Simulation summary

With DFT (r2SCAN), we obtain for a neutral vanadium-on-Ni antisite in Pt2Mo-type VNi2 (27-atom cell) an average outward displacement of the defect's nearest neighbors of 0.012 angstrom and a maximum change in position of a host atom of 0.157 angstrom. With DFT-PBEsol, we obtain for the neutral O_i defect in SnIrO4 (space group #109) (24-atom cell) a DOS near EF (about ±0.4 eV) of 0.383 states/eV per atom. With DFT (r2SCAN), we obtain for the (11-20) face of CsSbF6 (space group #148) (3.8 Å film) a VBM depth below vacuum of 9.81 eV. Calculations on the (101) face of tetragonal TlInSe2 (7.8 Å film) with DFT (LDA) yield a VBM depth below vacuum of 5.05 eV. Calculations on wolframite NiWO4 with r²SCAN+rVV10 (remark: not the ground state) yield a highest spin moment of any atom of 1.640 Bohr magnetons. When it is measured, the ordered moment is 2.25 μB (for Ni, by neutron diffraction, on a single crystal). With DFT-PBE, we obtain for a neutral Mo vacancy in WMoN2 (space group Cmce) (32-atom cell) an average outward displacement of the defect's nearest neighbors of -0.006 angstrom and a maximum change in position of a host atom of 0.122 angstrom. Calculations on the (110) face of CoNiCu (space group #107) (3.5 Å film) with DFT-PBE yield an average nearest-neighbour interatomic distance of 2.384 angstrom, a slab thickness d between the centres of the outermost atoms of 1.798 angstrom and a shortest nearest-neighbor distance of 2.316 angstrom. With PET-MAD-S 1.6 (machine-learned potential), we obtain for Ge4AsS2Cl (space group #6) (remark: doubtful: it includes the strain energy of another functional's geometry) a formation energy of -0.18 eV per atom.